DFT results

ordered Ba0.5Sr0.5ZrO3 (space group Imm2), under an applied pressure of 16 GPa by GGA-PBEsol (remark: doubtful) => hole mass (harmonic mean over directions) 0.810 m_e
Ba3SrNb2O9 (space group P-3m1), ε_biax = -1.5% in the (0001) plane by GGA-PBE => volume 15.9 Å³/atom [experiment: unstrained Ba3SrNb2O9 (P63/mmc): volume = 16.33 Å³/atom (diffraction)]
HfV3O8 (space group Pmmm), at the lattice parameters of TiV3O8 by r²SCAN => magnetic moment 0.25 μB/atom
Al2PAs (space group R3m), -0.5% biaxial strain in the (0001) plane by GGA-PBEsol => energy relative to the unstrained cell 0.619 meV/atom, mean in-plane stress, positive in tension -0.875 GPa
GaB2N2P (space group P3m1), under an applied pressure of 10 GPa by PET-OMat-S (machine-learned potential) => volume 9.4 Å³/atom
ordered Ba0.5Ca0.5ZrO3 (space group P4/mmm) by GGA-PBE (remark: doubtful: it includes the strain energy of another functional's geometry) => formation energy -3.29 eV/atom
alpha-CsCl (space group Pm-3m), ε_biax = +0.75% in the (111) plane by GW (G0W0 from PBE) => theoretical band gap 7.87 eV [experiment: unstrained CsCl (Pm-3m): band gap = 8.3 eV]
ordered GeS0.25Se0.5Te0.25 (space group Pm), +1.2% [100] uniaxial strain by rev-vdW-DF2 => hole mass (harmonic mean over directions) 0.721 m_e, energy relative to the unstrained cell 0.216 meV/atom, uniaxial stress, positive in tension 0.228 GPa